- Zn3NdP3 (P63/mmc, no. 194): HSE06 atomic volume 20.3 A^3/atom
- Cr2SiO4 (Fddd): r²SCAN+rVV10 atomic volume 10.7 A^3/atom [measured: volume = 10.89 Å³/atom (diffraction)]
- Hf3GeN2 (P63/mmc, no. 194): r²SCAN atomic volume 13.9 A^3/atom
- silicon dicarbodiimide (Si(CN2)2) (Pn-3m, no. 224): HSE06 atomic volume 20.9 A^3/atom
- Pb2TlCa (P42/mmc, no. 131): r²SCAN atomic volume 29.2 A^3/atom
- barium cadmium tantalate (Ba3CdTa2O9) (P-3m1, no. 164): r²SCAN atomic volume 14.6 A^3/atom
- Ba4In2O (I41/amd): r²SCAN atomic volume 33.4 A^3/atom
- Sn7Zr3O20 (Cmmm, no. 65): r²SCAN atomic volume 12.4 A^3/atom